Compound; Symmetry; System; Method; Remark; Result; measured
fcc barium metal; -; -; LAK; -; "DOS within ~0.4 eV of E_F 1.560 states/eV per atom; E − E_bcc 25.46 meV atom⁻¹"; -
KSbSe2; P2/c; -3% biaxial strain in the (100) plane; PBE; -; "cell parameter a 6.724 Å; b-axis lattice constant 6.431 Å; unit-cell parameter c 13.13 Å; mass density 3.972 g cm⁻³; mean NN distance 2.757 Å; d_min(Sb–first shell) 2.597 Å"; -
cubic SrTiO3; Pm-3m; +2% biaxial strain in the (001) plane; PBE; -; "lowest optical phonon frequency at Γ (imaginary shown as negative) -225.8 cm-1; average high-frequency dielectric constant 6.418; isotropically averaged refractive index n(λ → ∞) 2.533; Δn (n_e − n_o) 0.033"; "unstrained SrTiO3 (Pm-3m): electronic permittivity = 6.1 (from refractive index squared), refractive index = 2.41 (visible light); unstrained SrTiO3 (phase not stated): size of the birefringence = 0.001 (single crystal, 99% 18O-substituted, ferroelectric, approximate low-temperature maximum, zero field, rotating analyzer)"
LiTaO3; Cmcm; -; MACE-MPA-0 (machine-learned potential); -; cell volume per atom 14.8 Å3/atom; LiTaO3 (R3c): volume = 10.56 Å³/atom (diffraction)
Ag9CuIn2Sn4; Cm; +2% uniaxial deformation along [100]; LDA; -; DOS within ~0.4 eV of E_F 0.288 states/eV per atom; -
tetragonal perovskite BTO; -; +1% uniaxial deformation along [100]; optB86b-vdW; -; electron effective mass 0.63 mₑ; unstrained BaTiO3 (P4mm): electron mass = 6.5 m_e
Ga2AlPAs2; P3m1; -; GW (G₀W₀@LDA); -; computed energy band gap 1.16 eV; -
PbHgSe2; P-6m2; -; rev-vdW-DF2; -; cell volume per atom 36.1 Å3/atom; -
NiAs-type barium monoxide; -; biaxially strained by -1% in the (0001) plane; PBE; without LO-TO splitting; ω_max(Γ) 419 cm-1; unstrained BaO (Fm-3m): highest zone-centre phonon = 146 cm⁻¹ (infrared TO mode)
Mo3ReS6Se2; Cm; +3% shear strain between [100] and [010]; r2SCAN+D3(BJ); -; "mean NN distance 2.408 Å; d_min(Re–first shell) 2.356 Å; distance from Re to its farthest first-shell neighbor 2.490 Å"; -
LaLuSc2O6; P-3m1; biaxially strained by +1% in the (0001) plane; LAK; -; hole effective mass (harmonic mean over directions) 2.122 mₑ; -
AuSrH3; Pm-3m; -; PBEsol; -; "mass density 7.990 g cm⁻³; mean NN distance 2.117 Å; cell parameter a 3.910 Å; mean distance d_avg of the 6 nearest atoms from the Au site 1.955 Å"; -
Ga3P2As; P3m1; +2.25% uniaxial deformation along [0001]; HSE06@PBE; -; computed energy band gap 1.89 eV; -
SnSiO4; P2; -; PBE; -; "G_VRH 17.76 GPa; Young's modulus (Voigt–Reuss–Hill average) 43.05 GPa; Hill-averaged Poisson ratio 0.212; longitudinal sound speed in the polycrystalline material 3.634 km s⁻¹; polycrystalline shear wave velocity 2.197 km s⁻¹"; -
Gd3Ni6Pb2; Im-3m; -; PBE+U; -; E_f -0.25 eV atom⁻¹; -
ZrSiC2; P63mc; biaxially strained by -2% in the (0001) plane; PBEsol; -; electron effective mass 0.43 mₑ; -
GaAlBSb3; C2221; -; MACE-MPA-0 (machine-learned potential); without LO-TO splitting; ω_max(Γ) 401 cm-1; -
Mo3Al5; P4/mmm; -; PBE; -; E_f -0.12 eV atom⁻¹; -
Pb2ZrNbO6; P4mm; -; MACE-MPA-0 (machine-learned potential); -; E_f -2.34 eV atom⁻¹; -
LiZnAlF6; P312; -; PBE; -; computed minimum direct energy gap 5.883 eV; -
TaNbS4; P-3m1; -; r2SCAN+D3(BJ); -; "mass density 5.697 g cm⁻³; mean NN distance 2.468 Å; cell parameter a 3.326 Å; unit-cell parameter c 24.47 Å; mean distance d_avg of the 6 nearest atoms from the Nb site 2.469 Å"; -
FePtPdNi; P2/m; -; PBE; -; magnetic moment per atom 1.14 Bohr magnetons per atom; -
CrMnTe2; Pmma; Pmc2₁ symmetry before relaxation; r2SCAN; doubtful: it relaxed to a cell whose proportions differ from the given one's by over 8%; magnetic moment per atom 2.22 Bohr magnetons per atom; -
LaPb2NbO6; Amm2; -; LDA; doubtful: it includes the strain energy of another functional's geometry; E_f -2.46 eV atom⁻¹; -